## chalcopyrite BeGeAs<sub>2</sub>
DD-r2SCANH with spin-orbit coupling results
calculated band gap: 1.21 eV

## rhombohedral SbSiTe3 (space group R-3)
DD-r2SCANH with spin-orbit coupling results
calculated band gap: 0.89 eV
experimental value: band gap = 0.6 eV (powder, optical absorption edge)

## rhombohedral hafnium boride (Hf<sub>2</sub>B<sub>3</sub>) (space group #166)
r2SCAN+rVV10 results
calculated band gap: 0.00 eV

## cubic perovskite SrSnO<sub>3</sub>
HSE results
calculated band gap: 3.14 eV
experimental value: SrSnO3 (Pnma): optical gap = 4.1 eV (roughly, an indirect gap, at an unstated temperature)